Calculated properties

We ran rMS-RPBEl on PdNiPtSi2 (Pmc21, no. 26) ((100) in-plane biaxial strain of -1.2%) and found that its calculated band gap is 0.00 eV.
We ran HSE06 on NiIn5 (I4/mcm) and found that its calculated band gap is 0.00 eV.
When Cr4Zn2CP (P-3m1, no. 164) is calculated with r2SCAN (remark: doubtful: it relaxed to a cell whose proportions differ from the given one's by over 8%), the calculated band gap is 0.00 eV.
We ran HSE03 on Ni3Ag6Sn2Bi (P3m1, no. 156) (fixed Ni3Cu6Sn2Bi cell) and found that its calculated band gap is 0.00 eV.
We ran LDA on Hf2Mg2C (R-3m, no. 166) (fixed Hf2In2C cell) and found that its calculated band gap is 0.00 eV.
We ran HSE06 on Sr2Pd4ZnGe3 (P-4m2, no. 115) and found that its calculated band gap is 0.00 eV.
When Cs2CrF4 (I4/mmm) is calculated with HSEsol (remark: not the ground state), the calculated band gap is 3.22 eV.
When tetradymite-type Bi2Se2Te (+3.6% [0001] uniaxial strain, lateral dimensions fixed) is calculated with HSE06+D3, the calculated band gap is 1.52 eV. When unstrained Bi2Se2Te (alloy, R-3m) is measured, the band gap is 0.25 eV (ARPES at 10-80 K).
We ran DD-RSH-CAM on MgZnTe2 (Pmn21, no. 31) (uniaxial strain ε = +2% along [100]) and found that its calculated band gap is 2.79 eV.
We ran PBEsol on Ba4ZnCuF12 (C2/m, no. 12) and found that its calculated band gap is 0.43 eV.
When SrMoW5S8 (P1, no. 1) is calculated with SCAN+rVV10, the calculated band gap is 0.00 eV.
We ran PBEsol0 on C36H32O4 (P-1, no. 2) (at 3 GPa) and found that its calculated band gap is 4.80 eV.